{"compound": "Cu2MgGeTe4", "space_group": "#82", "method": "PBE+D2", "remark": "doubtful: it includes the strain energy of another functional's geometry", "energy of formation [eV per atom]": -0.17}
{"compound": "Sn3MgO4", "space_group": "#99", "system": "at 1 GPa", "method": "HSE06@PBE", "computed band gap [eV]": 1.44}
{"compound": "Cd5Se2Te3", "space_group": "#119", "system": "at 2 GPa", "method": "GGA-PBEsol", "volume [Å³ per atom]": 30.7}
{"compound": "Ga4Se3S", "space_group": "#156", "system": "+2% biaxial strain in the (0001) plane", "method": "GW (G0W0 from PBE)", "computed smallest direct gap [eV]": 1.162}
{"compound": "Li2MnF6", "space_group": "P42/mnm", "method": "RPBE", "net moment [μB per atom]": 0.33}
{"compound": "Ga2AlAs2Sb", "space_group": "P3m1", "method": "DFT-LDA", "lowest optical phonon at the zone centre (negative if imaginary) [cm⁻¹]": 46.92}
{"compound": "SrCaRu2O6", "space_group": "I-42m", "method": "GGA-PBEsol", "volume [Å³ per atom]": 11.5}
{"compound": "InAl5N6", "space_group": "R32", "method": "GGA-PBE", "density [g/cm³]": 4.247, "mean distance to the nearest neighbour [Å]": 1.922, "lattice constant a [Å]": 5.851, "lattice constant c [Å]": 13.21, "mean distance from the In site to its 5 nearest neighbours [Å]": 2.182}
{"compound": "Al2Ta", "space_group": "#180", "method": "LDA (VWN)", "density of states within about 0.2 eV of the Fermi level [states/eV per atom]": 0.701}
{"compound": "Mg2Zn3O5", "space_group": "Imm2", "method": "GGA-PBEsol", "lowest optical phonon at the zone centre (negative if imaginary) [cm⁻¹]": 87.35}
{"compound": "Ca2PH", "space_group": "P-6m2", "system": "at 6 GPa", "method": "r²SCAN", "volume [Å³ per atom]": 23.8}
{"compound": "potassium cobalt trifluoride (KCoF3)", "space_group": "#123", "system": "-3% uniaxial strain along [100], other dimensions held", "method": "GGA-PBEsol", "density of states within about 0.4 eV of the Fermi level [states/eV per atom]": 0.667, "largest spin moment on one atom [μB]": 2.625, "energy relative to the unstrained cell [meV/atom]": 6.005, "uniaxial stress, positive in tension [GPa]": -4.731, "experiment": "unstrained KCoF3 (P4/mmm): ordered moment = 3.33 μB (powder, for Co, neutron diffraction)"}